DFT results

PET-OMat-S (machine-learned potential) predicts that ordered Sn$_{0.1}$Si$_{0.9}$ (I$\bar{4}$) has an elastic constant C44 of 65.13 GPa, a Poisson's ratio (Hill average) of 0.225, a Vickers hardness (empirical estimate) of 8.119 GPa, a longitudinal speed of sound in a polycrystal of 7.289 km/s, a transverse speed of sound in a polycrystal of 4.342 km/s and an elastic Debye temperature of 513.6 K. GGA-PBE predicts that Y2Cl3 (C2/m) (remark: doubtful) has a lattice constant a of 15.70 Å and a lattice constant c of 10.31 Å. Experimentally, it has a = 15.144, b = 3.825, c = 10.077 Å (powder, Guinier X-ray diffraction, on the paper's own axes).